{"formula": "ScTaCl8", "sg": "P2", "case": "(001) biaxial strain, ε = -1%", "xc": "PBE+D3(BJ)", "remark": "doubtful", "cell volume per atom [Å^3/atom]": 26.2}
{"formula": "rocksalt niobium carbide", "xc": "PBEsol", "cell volume per atom [Å^3/atom]": 11.1, "observed": "volume 11.16 Å³/atom (diffraction)"}